Computed values

formula & space group & functional & incompressibility [GPa] & observed \\
\hline
BFeO$_4$Pb & #62 & RPBE & 43 & - \\
B1 lithium chloride & - & PBEsol, Reuss's bound at 300 K, on the crystal relaxed again in that & 29 & bulk modulus 35.4 GPa (4.2 K) \\